Calculated properties

trigonal samarium oxysulfide (Sm2O2S) (P-3m1) by DFT-PBEsol -> atomic volume 16.9 Å3/atom [observed: volume 17.56 Å³/atom (diffraction)]
Ir2CoNiRh2Al8 (Imm2) by DFT-r2SCAN -> atomic volume 14.2 Å3/atom
orthorhombic ordered BaSe0.25Te0.75 (Cmmm) by AM05 -> atomic volume 40.9 Å3/atom
La2NTe (P4/nmm) by MACE-MPA-0 (machine-learned potential) -> atomic volume 27.0 Å3/atom
Ti3MoC3N (R3m) by PET-OMat-S (machine-learned potential) -> atomic volume 10.1 Å3/atom
HfZr2Co3 (P-3m1) by DFT-PBEsol (remark: doubtful) -> atomic volume 15.4 Å3/atom
orthorhombic Ti4NiCu3 intermetallic (Pmm2) by SevenNet-0 (machine-learned potential) -> atomic volume 14.2 Å3/atom
hexagonal SrLaIn intermetallic (P63/mmc) by PET-MAD-S 1.6 (machine-learned potential) -> atomic volume 33.9 Å3/atom
Rb2KTaNb2O9 (P3m1) by N12 -> atomic volume 13.1 Å3/atom
Ni2AuAl5 (P2) by EAM (force field) -> atomic volume 15.5 Å3/atom
orthorhombic BaGaGePbPt (Aem2) by DFT-HSE06 -> atomic volume 24.3 Å3/atom
tetragonal PdAuIn2 intermetallic (P4/mmm) by DFT-PBEsol -> atomic volume 18.3 Å3/atom